DFT results

compound; space group; system; experiment; method; remark; result
CaSb; P6₃/mmc, hexagonal; neutral Ca-on-Sb antisite (Ca_{Sb}), 32-atom simulation cell, Sb-rich chemical potentials; -; revTPSS; doubtful: it includes the strain energy of another functional's geometry; formation energy E_f 2.65 eV
Pu4S3OF4; I-42m; -; -; DFT-HSE06; doubtful; calculated electronic band gap 1.88 eV
Sc₄ZrAg₅; P4/mmm, tetragonal; (110) surface, film thickness 9.5 Å; -; r²SCAN+D3(BJ)-ATM; -; electron work function 3.67 eV
Mo3Te4; R-3; Mn substituting for Mo, 1 in 12; -; AM05; doubtful: it includes the strain energy of another functional's geometry; ΔE_sub 0.12 eV
Th3N4; R-3m; La substituting for Th (4-fold site), 1 in 21; -; DFT-r2SCAN; -; ΔE_sub 2.03 eV
Au3Al2; Pnma; (100) surface, 17.9 Å film; -; DFT-HSE06; doubtful: it includes the strain energy of another functional's geometry; E_surf 1.31 J m⁻²
CaNi₄Sn₆; I4̄2m, tetragonal; (001) surface, film thickness 4.7 Å; -; DFT-PBEsol; -; E_surf 0.94 J m⁻²
Pt₄GaSn; P4/mmm, tetragonal; (101) surface, film thickness 10.2 Å; -; DFT-PBEsol; -; electron work function 5.11 eV
Ta4W; I4/m; -; -; DFT-r2SCAN; -; electronic DOS in a window of about ±0.2 eV centered on the Fermi energy 0.998 states/eV per atom
Ni₂AlP; P2₁/c, monoclinic; (010) surface, film thickness 5.4 Å; -; HISS; doubtful; electronic DOS in a window of about ±0.2 eV centered on the Fermi energy 0.237 states/eV per atom
Hf₃Se₄; P1̄, triclinic; -; -; TM; -; calculated electronic band gap 0.00 eV
Ca₆Sn₂O; P3̄m1, trigonal; (101̄1) surface, film thickness 12.3 Å; -; DFT-HSE06; -; calculated electronic band gap 0.00 eV
Co2NiAl; R3m; (11-20) surface, 5.1 Å film; -; DFT-PBEsol; -; "electronic DOS in a window of about ±0.2 eV centered on the Fermi energy 1.078 states/eV per atom; spin polarization near the Fermi level -62.72 %; largest on-site spin moment 1.864 μB"
LiBaP; P6̄m2, hexagonal; La incorporated on the Ba sublattice (La_{Ba}), substitution level 1/8; -; r²SCAN+rVV10; -; ΔE_sub 0.21 eV
BaCuBiTe3; P-1; neutral Cu-on-Bi antisite, 36-atom cell, from the pure elements; -; DFT-PBEsol; -; formation energy E_f 1.33 eV
Ba₂Au₅Ag₅; Pmmm, orthorhombic; -; -; DFT-r2SCAN; -; "a 4.582 Å; b-axis length 5.741 Å; unit cell dimension c 10.24 Å"
Ca₂Rh₃CuSb₄; P4̄m2, tetragonal; neutral Sb vacancy (V_{Sb}) (site 1 of 3), 30-atom cell, chemical potentials of the pure elements; -; DFT-r2SCAN; -; formation energy E_f 1.72 eV
AgTaCl6; R-3; Ni substituting for Ag, 1 in 4; -; DFT-PBEsol; -; ΔE_sub 0.68 eV
BiNbO4; P-1; Zn substituting for Bi (6-fold site), 1 in 4; -; DFT-HSE06; -; ΔE_sub 1.45 eV
ScFe₂CP; Cmcm, orthorhombic; -; -; PBEsol+DMFT; -; "largest screened d-shell local moment in the paramagnetic phase 0.191 μB; max. instantaneous d moment 1.690 μB; quasiparticle mass enhancement 1.291"
Sc₃ZnN; Imma, orthorhombic; neutral Sc vacancy (V_{Sc}) (13-fold site), 30-atom cell, chemical potentials of the pure elements; -; r²SCAN+D3(BJ); doubtful: it includes the strain energy of another functional's geometry; formation energy E_f 3.35 eV
ordered HgSe₀.₂Te₀.₈; I4̄, tetragonal; (100) surface, film thickness 20.3 Å; -; HSE12s; -; ionization potential (IP) 5.48 eV
MoCo₃Si₂Ge₂; P1, triclinic; -; -; LAK; -; electronic DOS in a window of about ±0.4 eV centered on the Fermi energy 0.687 states/eV per atom
zircon-type ScVO4; I41/amd; (110) surface, 7.2 Å film; bulk ScVO4 (I41/amd): optical gap 3.49 eV (77 K, lowest band of the luminescence excitation spectrum); HISS; -; calculated Eg (direct) 4.733 eV
Ag2SiS3; Cmc21; (100) surface, 5.7 Å film; -; LAK; -; electron affinity χ 3.26 eV
LiNbO3-type ZnTiO₃; -; Ni incorporated on the Ti sublattice (Ni_{Ti}), substitution level 1/8; undoped ZnTiO3 (R-3): band gap 3.1 eV; CAM-B3LYP; -; "calculated largest eigenvalue gap in the neighborhood of the Fermi level 5.638 eV; calculated E_gap (HOMO-LUMO) 5.638 eV"
Ca₆Mg₂N; Fm3̄m, cubic; -; -; WC; doubtful: it includes the strain energy of another functional's geometry; enthalpy of formation -0.35 eV/atom
WNi₂Cu; P4/mmm, tetragonal; (110) surface, film thickness 5.6 Å; -; r²SCAN+rVV10; doubtful: it includes the strain energy of another functional's geometry; E_surf 2.96 J m⁻²
Ni₂InGa₂; P3̄m1, trigonal; -; -; DFT (LDA); -; electronic DOS in a window of about ±0.2 eV centered on the Fermi energy 0.328 states/eV per atom
HfZrN₂O; I4mm, tetragonal; neutral interstitial H (Hᵢ), 25-atom cell, chemical potentials of the pure elements; -; rev-vdW-DF2; doubtful: it includes the strain energy of another functional's geometry; formation energy E_f 1.61 eV
HoRh₂B₂C; I4/mmm, tetragonal; -; -; DFT-PBEsol; not the ground state; "electronic DOS in a window of about ±0.2 eV centered on the Fermi energy 1.326 states/eV per atom; spin polarization near the Fermi level -73.80 %; largest on-site spin moment 3.692 μB"
Sr₂Nb₂O₇; C2/m, monoclinic; -; -; DFT-PBEsol; -; softest optical mode frequency at q = 0 (negative if unstable) 84.45 1/cm